Computed values

Ba3Au2Sn4 in C2/m
functional: r²SCAN
volume per atom: 33.4 Å^3/atom

Na2Cd(SO4)2 (sodium cadmium sulfate) in C2/c
functional: r²SCAN
volume per atom: 12.4 Å^3/atom
lab value: volume = 12.52 Å³/atom (294 K, diffraction)

NbVGa2 in P4/mmm
functional: r²SCAN
volume per atom: 15.2 Å^3/atom

Cm3SbO7 in Cmcm
functional: r²SCAN
volume per atom: 14.3 Å^3/atom

Rb3Nb6SBr17 in C2/c
functional: r²SCAN+rVV10
volume per atom: 27.8 Å^3/atom
lab value: volume = 28.09 Å³/atom (diffraction)

CuAu14Zn in Amm2
functional: r²SCAN
volume per atom: 17.0 Å^3/atom

Zr2TiBi in P4/mmm
functional: r²SCAN
volume per atom: 22.3 Å^3/atom

SrLa3Ir8 in R3m
functional: r²SCAN
volume per atom: 19.0 Å^3/atom

BaSi6 in Cmcm
functional: r²SCAN
volume per atom: 20.1 Å^3/atom
lab value: volume = 19.84 Å³/atom (293 K, diffraction)

Ba2Mg2Zn15 in R-3m
functional: r²SCAN
volume per atom: 18.1 Å^3/atom

TiPt14Cu in P4/mmm
functional: r²SCAN
volume per atom: 15.0 Å^3/atom

NiSn4 in Ccce
functional: r²SCAN
volume per atom: 22.8 Å^3/atom